Computed values

rocksaline MgMoN₂ was studied in vdW-DF, where its mean atomic volume equals 10.2 Å3/atom. As measured, it has a volume of 9.68 Å³/atom (298 K, diffraction).
Within HSE06, rhombohedral GeTe (at p = 0.5 GPa) is found to have a mean atomic volume of 27.1 Å3/atom. When GeTe (Fm-3m) at ambient pressure is measured, the volume is 27.16 Å³/atom (diffraction).
Within PBEsol, Cs₄TlI₄Cl (I4) is found to have a mean atomic volume of 50.6 Å3/atom.
Within HSE06, Cr₄AlInB₄ (C2/m) is found to have a mean atomic volume of 9.8 Å3/atom.
Within PBEsol, Ag₂SiS₂Te (Imm2) is found to have a mean atomic volume of 23.5 Å3/atom.
Pd₃Au (I4/mmm) (-1.5% (100) biaxial strain) was studied in r²SCAN+D3(BJ), where its mean atomic volume equals 15.2 Å3/atom.
In2TeSe (R3m) was studied in r²SCAN+D3(BJ), where its mean atomic volume equals 32.7 Å3/atom.
HfPt₂Au (I4/mmm) (-1% (001) biaxial strain) was studied in r2SCAN, where its mean atomic volume equals 16.5 Å3/atom.
Within r2SCAN, Cd₂HgZnS₄ (R3m) (+1% axial strain in the [11̄00] direction) is found to have a mean atomic volume of 24.1 Å3/atom.
Within PBEsol, Y₅ScC₄ (C2/m) is found to have a mean atomic volume of 19.5 Å3/atom.
HgMg₂S₃ (Cm) was studied in r²SCAN+D4, where its mean atomic volume equals 23.5 Å3/atom.
Within PBEsol, CoAuCu (P3m1) (+2% biaxial strain in the (11-20) plane) is found to have a mean atomic volume of 13.6 Å3/atom.